DFT results

Calculations on HfSnO4 (space group #65) (+1% [100] uniaxial strain) with rev-vdW-DF2 yield an energy relative to the unstrained cell of 1.211 meV/atom and a uniaxial stress, positive in tension of 3.064 GPa.
Calculations on HfZr3Ti2N6 (space group #38) with TPSS (remark: doubtful: it includes the strain energy of another functional's geometry) yield an energy of formation of -1.8 eV per atom.
With GGA-PBE, we obtain for ordered Hf0.5Ti0.5Ge (space group #166) a resistivity times mean free path, ρλ (in the basal plane) of 40.26 10⁻¹⁶ Ω m² and a resistivity times mean free path, ρλ (along c) of 31.66 10⁻¹⁶ Ω m².
Calculations on Nb2CN (space group P4/mmm) (+3% shear strain between [001] and [110]) with r²SCAN+rVV10 (remark: doubtful: the differences between the cells may be largely numerical noise or rounding) yield a density of states within about 0.2 eV of the Fermi level of 0.433 states/eV per atom.
Calculations on Pb2HfGeN4 (space group #8) (+2% [100] uniaxial strain) with MACE-MPA-0 (machine-learned potential) yield a volume of 17 Å³ per atom.
With GFN1-xTB (tight binding), we obtain for Ti7NbC4 (space group #160) a volume of 12 Å³ per atom.
With DFT-LDA, we obtain for TaNbO5 (space group #25) (under +2.4% shear between [100] and [010]) an energy relative to the unstrained cell of 0.365 meV/atom and a shear stress of 0.362 GPa.
Calculations on TiTaNbN3 (space group #25) with PET-MAD-S 1.6 (machine-learned potential) yield a volume of 10 Å³ per atom.
Calculations on wurtzite GaN (space group P63mc) (+1% biaxial strain in the (0001) plane) with r²SCAN yield a mean electron mass of 0.18 electron masses. In the lab, unstrained GaN (wurtzite, P63mc) shows an electron mass of 0.2 m_e (300 K).
With GGA-PBE, we obtain for Y5VCu5 (space group #63) a lattice constant a of 3.856 Å, a lattice constant b of 10.28 Å and a lattice constant c of 23.64 Å.
With GGA-PBEsol, we obtain for YScAlN3 (space group P3m1) an energy of formation of -1.6 eV per atom.
Calculations on GaAlN2 (space group Cm) (+2% biaxial strain in the (001) plane, other dimensions held) with GGA-PBE yield a mean electron mass of 0.21 electron masses.
Calculations on Na3CaYSe4 (space group #215) with r²SCAN yield an energy of formation of -1.5 eV per atom.
Calculations on a 2D sheet of SnGeSb4Te8 with GGA-PBEsol yield an ionization potential of 4.7 eV.
With MACE-MPA-0 (machine-learned potential), we obtain for SiO2 (space group #33) (+1.6% [001] uniaxial strain) an energy relative to the unstrained cell of 0.781 meV/atom and a uniaxial stress, positive in tension of 1.000 GPa.
With MACE-MPA-0 (machine-learned potential), we obtain for Co2Ni2GeSi3 (space group #6) (remark: without LO-TO splitting) a top optical phonon of 364 cm⁻¹.
With GGA-PBE, we obtain for RuCu2Al (space group #166) an energy of formation of -0.1 eV per atom.
With GGA-PBEsol, we obtain for Si4CGe3 (space group #38) (uniaxially strained by +1% along [010], zero transverse strain) a mean distance to the nearest neighbour of 2.210 Å, a shortest distance from C to its first shell of neighbours of 2.107 Å and a longest distance from C to its first shell of neighbours of 2.122 Å.
With HSE, we obtain for Cs2O (space group #58) a calculated smallest direct gap of 2.239 eV. Experimentally, Cs2O (R-3m) has a smallest direct gap of 2.2 eV (powder, 4.2 K, optical absorption).
With vdW-DF-cx, we obtain for PdAs2 (space group #139) (+2.4% (001) biaxial strain, out-of-plane dimension fixed) (remark: without LO-TO splitting) a top optical phonon of 142 cm⁻¹.
Calculations on Ti2MoCN2 (space group #44) (at the lattice parameters of Ti2HfCN2) with r²SCAN yield a density of states within about 0.2 eV of the Fermi level of 0.415 states/eV per atom.
Calculations on WCrB8 (space group #12) ((100) plane strained biaxially by -1.5%) with GGA-PBE yield a volume of 8 Å³ per atom.
Calculations on InAlPSb (space group #156) ((10-10) plane strained biaxially by +1%) with PET-OMat-S (machine-learned potential) yield a volume of 28 Å³ per atom.
With GGA-PBE, we obtain for MgB2 (space group #191) (at the lattice parameters of HoB2) a bulk modulus of 63 GPa. As measured, unstrained MgB2 (hexagonal MgB2 (AlB2 type), P6/mmm) has a bulk modulus of 155 GPa (powder, 300 K, synchrotron x-ray diffraction in diamond anvil cell).